rock-salt TaC (Fm-3m), +3% uniaxial strain along [110] / r2SCAN / average DOS within approximately ±0.2 eV of the Fermi level: 0.305 states/eV per atom / average electron speed at the Fermi level: 9.749 10⁵ m/s / free-carrier plasma energy averaged over all directions: 8.334 eV / direction-averaged resistivity scaling figure of merit (ρ0λ): 7.103 10⁻¹⁶ Ω m² / σ (uniaxial, tension positive): 13.79 GPa; vs lab value: unstrained TaC (Fm-3m): plasma energy = 7.9 eV (fit to optical phase data)
V6InSb (Pm-3) / r2SCAN / average DOS within approximately ±0.2 eV of the Fermi level: 1.420 states/eV per atom
LaRu2Ga2B (P4/mmm) / MS2 / average DOS within approximately ±0.2 eV of the Fermi level: 0.265 states/eV per atom
Zr3MoIn2C2 (P3m1) / r²SCAN+SOC / average DOS within approximately ±0.2 eV of the Fermi level: 0.361 states/eV per atom
Heusler MgPd2In, lattice fixed to that of TiPd2In / r²SCAN-L / average DOS within approximately ±0.2 eV of the Fermi level: 0.377 states/eV per atom / average electron speed at the Fermi level: 9.659 10⁵ m/s
V2S (P4/nmm) / HSE06+D3(BJ) / average DOS within approximately ±0.2 eV of the Fermi level: 0.398 states/eV per atom
V2NbSb (Ama2), lattice fixed to that of Ti2NbSb / LDA / average DOS within approximately ±0.2 eV of the Fermi level: 0.791 states/eV per atom
YZrZn2 (Amm2) / HSE06 / average DOS within approximately ±0.2 eV of the Fermi level: 0.856 states/eV per atom / average electron speed at the Fermi level: 2.668 10⁵ m/s
CoCuSn2 (P-3m1) / PBEsol / average DOS within approximately ±0.2 eV of the Fermi level: 0.632 states/eV per atom / average electron speed at the Fermi level: 5.469 10⁵ m/s / modulus of rigidity (Hill average): 47.61 GPa / Hill-averaged Young's modulus: 125.5 GPa / elastic tensor component C11: 161.4 GPa / elastic tensor component C12: 97.68 GPa
L21 TiCu2Al, +2% biaxial strain in (110), no Poisson relaxation / r²SCAN+D3(BJ)-ATM / average DOS within approximately ±0.2 eV of the Fermi level: 0.411 states/eV per atom / average electron speed at the Fermi level: 5.189 10⁵ m/s / strain-induced change in total energy: 11.53 meV/atom / half-trace of the in-plane stress tensor (compression negative): 6.660 GPa
RuIrGe2 (P4/mmm), lattice fixed to that of RuNiGe2 / PBEsol / average DOS within approximately ±0.2 eV of the Fermi level: 0.612 states/eV per atom / average electron speed at the Fermi level: 4.027 10⁵ m/s / free-carrier plasma energy averaged over all directions: 6.761 eV / bare in-plane plasma frequency ωp,ab: 6.775 eV / ωp ∥ c: 6.733 eV / direction-averaged resistivity scaling figure of merit (ρ0λ): 8.350 10⁻¹⁶ Ω m²
VNi (P21/m), under uniaxial strain of -1.6% in the [010] direction / r²SCAN+rVV10 / average DOS within approximately ±0.2 eV of the Fermi level: 1.154 states/eV per atom / average electron speed at the Fermi level: 2.607 10⁵ m/s / strain-induced change in total energy: 3.033 meV/atom / σ (uniaxial, tension positive): -5.253 GPa
WOF3 (Cmcm), +0.8% biaxial strain in the (100) plane / HSE06 / average DOS within approximately ±0.2 eV of the Fermi level: 0.452 states/eV per atom
ScSbS (P4/nmm) / r2SCAN / average DOS within approximately ±0.2 eV of the Fermi level: 0.389 states/eV per atom / free-carrier plasma energy averaged over all directions: 5.279 eV / bare in-plane plasma frequency ωp,ab: 6.415 eV / ωp ∥ c: 1.151 eV / direction-averaged resistivity scaling figure of merit (ρ0λ): 14.94 10⁻¹⁶ Ω m² / ρλ figure of merit for basal-plane transport: 10.20 10⁻¹⁶ Ω m²
SrAg2GaSn (I4mm), lattice fixed to that of SrAg2GaGe / HISS / average DOS within approximately ±0.2 eV of the Fermi level: 0.317 states/eV per atom
rhombohedral nickel carbide / r2SCAN / average DOS within approximately ±0.2 eV of the Fermi level: 0.625 states/eV per atom